crystal	space group	theory	volume per atom [Å³ per atom]	measured
INaO3	Pnma	GGA-PBE	15.9	volume = 14.94 Å³/atom (diffraction)
BiBr6Cs2K	P-1	r²SCAN+rVV10	39.7	-
Cs3H6NaRu	R-3m	r²SCAN	23.3	-
AlCl2LiSe	Cc	r²SCAN+rVV10	24.0	-
HoAu2Si2	I4/mmm	r²SCAN	18.2	-
Ba2PdH4	P3m1	r²SCANh	17.4	-
Ge9Li10Mn8Ni9	Imm2	r²SCAN	12.3	-
BrIZn	Pna21	HSEsol	34.2	-
Cl3Cr2O3Sc	Pmmn	r²SCAN+rVV10	16.7	-
EuMgO6SrW	F-43m	r²SCAN	12.3	-
ZrNiAl-type AlDyPd	-	GGA-PBE	20.0	-
Cs3Mg2F7	I4/mmm	r²SCAN	16.9	-
F6K2Th	I4/mmm	PBE0	27.6	-
Li2NiP2	P21/c	r²SCAN+rVV10	13.4	-
Fe4ScTi	P-3m1	GGA-PBE	13.4	-
TlSbP2S6	P21	HSEsol	24.2	-
CrKMnTe2	I-4m2	r²SCAN	28.9	-
O7ThV2	P63/mmc	GGA-PBE	23.3	O7ThV2 (Pna21): volume = 14.23 Å³/atom (293 K, diffraction)
monoclinic KClO3	P21/m	HSE	18.1	volume = 17.05 Å³/atom (diffraction)
C2CuFeN2	R3m	r²SCAN	13.2	-
Cu2MnNiO4	P2/m	r²SCAN+U	10.8	-
AlSc3	P63/mmc	GGA-PBE	21.8	-
CuPdS4	P2/m	r²SCAN+rVV10	16.9	-
BaPb4Sb2Te3	R-3m	optB86b-vdW	34.9	-
tetragonal FOY	-	r²SCAN0	13.2	FOY (R-3m): volume = 13.10 Å³/atom (diffraction)
KPt4Cu	P-6m2	r²SCAN	18.0	-
AlCaSr	Pnma	r²SCAN	35.0	-
ordered Na0.5Li0.5F	Fd-3m	r²SCAN	10.0	-
AgBiI4	Imma	GGA-PBE	42.5	-
Cs2O11P4	C2	r²SCAN	19.0	-
Ca2ZnSi3	Fmmm	r²SCAN	20.7	-
Cu2GeMgSe4	I-4	r²SCAN+rVV10	22.3	-